1. tetragonal MgCd5Te6 (P-4m2, no. 115): r2SCAN lattice parameter along the a axis 4.633 angstrom, c-axis length 19.57 angstrom
2. beta-tellurium(VI) oxide, B dopant on a Te site (B_Te), 1 of 8 replaced: r2SCAN lattice parameter along the a axis 4.968 angstrom, c-axis length 13.02 angstrom, avg. dopant–NN distance (6 neighbors) 1.837 angstrom, ΔV/V (per-atom volumes) 0.049 %
3. cubic Nb2VMo (F-43m, no. 216): r2SCAN lattice parameter along the a axis 6.364 angstrom
4. rhombohedral SrSnO3 (strontium tin oxide) (R-3c, no. 167), Ag dopant on a Sr site (Ag_Sr), 25% Ag doping: r2SCAN (remark: doubtful: the cells may differ in a second way, such as a distortion that only some of them made, so their differences needn't come from the stated change) lattice parameter along the a axis 5.690 angstrom, c-axis length 13.98 angstrom, avg. dopant–NN distance (3 neighbors) 2.234 angstrom, ΔV/V (per-atom volumes) -1.297 %
5. rhombohedral GaAl7As4Sb4 (R3, no. 146): r2SCAN lattice parameter along the a axis 10.28 angstrom, c-axis length 12.60 angstrom
6. rhombohedral CoSnF6 (R-3, no. 148): PBEsol lattice parameter along the a axis 5.231 angstrom, c-axis length 13.77 angstrom, crystallographic density Dx 4.452 g/cm³, mean NN distance 1.992 angstrom, closest atom–atom distance 1.989 angstrom [experimental value: a = 5.211, c = 13.933 Å]
7. hexagonal CeNi2Al3 (P6/mmm, no. 191), Sr dopant on a Ce site (Sr_Ce), 1 of 6 replaced: r2SCAN lattice parameter along the a axis 5.282 angstrom, c-axis length 4.016 angstrom, avg. dopant–NN distance (18 neighbors) 3.266 angstrom, ΔV/V (per-atom volumes) 1.061 %
8. monoclinic Zn6S3Se2Te (Cm, no. 8): HSE06 lattice parameter along the a axis 14.75 angstrom, lattice parameter b 3.984 angstrom, c-axis length 9.506 angstrom
9. trirutile Ta2VO6, Te dopant on a Ta site (Te_Ta), 12.5% Te doping: r2SCAN (remark: not the ground state) lattice parameter along the a axis 4.760 angstrom, c-axis length 9.257 angstrom, avg. dopant–NN distance (6 neighbors) 2.148 angstrom, ΔV/V (per-atom volumes) 1.095 %
10. tetragonal Y2AuZn (P4/mmm, no. 123): r2SCAN lattice parameter along the a axis 3.591 angstrom, c-axis length 7.057 angstrom
11. PdCu2In (P4/mmm): r2SCAN lattice parameter along the a axis 3.900 angstrom, c-axis length 3.825 angstrom
12. rhombohedral InGeTe (R-3m, no. 166), Pb dopant on an In site (Pb_In), 1 of 8 replaced: r2SCAN+D3(BJ) lattice parameter along the a axis 4.217 angstrom, c-axis length 36.94 angstrom, avg. dopant–NN distance (4 neighbors) 2.918 angstrom, ΔV/V (per-atom volumes) 1.281 %
13. orthorhombic Rh5Sn3 (Cmmm, no. 65), Pt dopant on a Rh site (Pt_Rh) (next to 6 Rh and 6 Sn), 1 of 20 replaced: r2SCAN lattice parameter along the a axis 7.361 angstrom, lattice parameter b 8.410 angstrom, c-axis length 4.143 angstrom, avg. dopant–NN distance (12 neighbors) 2.863 angstrom, ΔV/V (per-atom volumes) 0.380 %
14. Ni6Cu2SnPb11 (Pm): r2SCAN lattice parameter along the a axis 7.629 angstrom, lattice parameter b 4.376 angstrom, c-axis length 13.12 angstrom, crystallographic density Dx 11.12 g/cm³, mean NN distance 2.668 angstrom, lattice parameter β (conventional cell) 101.1 °
15. rhombohedral Fe4CoGe2 (R-3m, no. 166), Al dopant on a Fe site (Al_Fe) (next to 3 Co, 7 Fe and 4 Ge), 1 of 16 replaced: r2SCAN lattice parameter along the a axis 4.067 angstrom, c-axis length 17.91 angstrom, avg. dopant–NN distance (14 neighbors) 2.711 angstrom, ΔV/V (per-atom volumes) 0.692 %
16. PtNi12Sb3 (P4/mmm), Co substituting for Ni (site 5 of 5), 4.17% Co: r2SCAN (remark: doubtful: the cells may be in different spin or electronic states, so their differences needn't come from the stated change) lattice parameter along the a axis 3.676 angstrom, c-axis length 14.69 angstrom, avg. dopant–NN distance (12 neighbors) 2.605 angstrom, ΔV/V (per-atom volumes) 0.479 %
17. monoclinic Ti4TaRu (C2/m, no. 12): r2SCAN lattice parameter along the a axis 9.522 angstrom, lattice parameter b 4.506 angstrom, c-axis length 5.531 angstrom
18. orthorhombic Ta3AlC (Cmcm, no. 63), Hf dopant on a Ta site (Hf_Ta) (15-fold site), 8.33% Hf doping: r2SCAN lattice parameter along the a axis 3.195 angstrom, lattice parameter b 11.00 angstrom, c-axis length 8.510 angstrom, avg. dopant–NN distance (2 neighbors) 2.243 angstrom, ΔV/V (per-atom volumes) 1.098 %
19. monoclinic TiS3 (titanium trisulphide) (P21/m, no. 11), La dopant on a Ti site (La_Ti), 1 of 8 replaced: r2SCAN+D3(BJ) lattice parameter along the a axis 5.012 angstrom, lattice parameter b 3.503 angstrom, c-axis length 8.986 angstrom, avg. dopant–NN distance (8 neighbors) 2.879 angstrom, ΔV/V (per-atom volumes) 6.314 %
20. tetragonal Rh3Sn (I4/mmm, no. 139), Bi dopant on a Sn site (Bi_Sn), 1 of 8 replaced: r2SCAN lattice parameter along the a axis 4.011 angstrom, c-axis length 7.596 angstrom, avg. dopant–NN distance (12 neighbors) 2.826 angstrom, ΔV/V (per-atom volumes) 0.760 %
21. PtSi4P4 (P1), Ga substituting for Si (site 4 of 4), 1 in 16: r2SCAN lattice parameter along the a axis 5.103 angstrom, lattice parameter b 5.943 angstrom, c-axis length 6.158 angstrom, avg. dopant–NN distance (4 neighbors) 2.390 angstrom, ΔV/V (per-atom volumes) 0.068 %
22. tetragonal Ti4MoC4 (I4/m, no. 87): r2SCAN lattice parameter along the a axis 6.799 angstrom, c-axis length 4.346 angstrom, crystallographic density Dx 5.545 g/cm³, mean NN distance 2.061 angstrom, closest atom–atom distance 2.053 angstrom
23. double perovskite MgLa2HfO6, N dopant on an O site (N_O) (site 3 of 3), 8.33% N doping: HSE06 lattice parameter along the a axis 5.650 angstrom, lattice parameter b 5.761 angstrom, c-axis length 9.905 angstrom, avg. dopant–NN distance (4 neighbors) 2.340 angstrom, ΔV/V (per-atom volumes) 1.186 %
24. triclinic Bi2Sb4Se4Te5 (P1, no. 1), Ge dopant on a Sb site (Ge_Sb) (site 3 of 4), 1 of 8 replaced: r2SCAN+D3(BJ) lattice parameter along the a axis 4.165 angstrom, lattice parameter b 10.34 angstrom, c-axis length 11.10 angstrom, avg. dopant–NN distance (6 neighbors) 2.972 angstrom, ΔV/V (per-atom volumes) -1.825 %